Simulation summary

Calculations on WHfSTe3 (space group P3m1) with PET-OMat-S (machine-learned potential) (remark: doubtful: it includes the strain energy of another functional's geometry) yield an energy of formation of -0.55 eV/atom.
As measured, BN (F-43m) has a volume of 5.91 Å³/atom (diffraction). With MACE-MPA-0 (machine-learned potential), we obtain for w-BN (space group P63mc) a volume of 5.9 Å³/atom.
Calculations on orthorhombic ordered TlCl₀.₂₅Br₀.₇₅ (space group Cmmm) with PET-MAD-S 1.6 (machine-learned potential) yield a volume of 31.2 Å³/atom.
Experimentally, unstrained TaYO4 (P2/c) has a volume of 12.22 Å³/atom (diffraction). With MACE-MPA-0 (machine-learned potential), we obtain for M'-TaYO₄ (space group P2/c) (-0.75% (001) biaxial strain) a volume of 12.6 Å³/atom.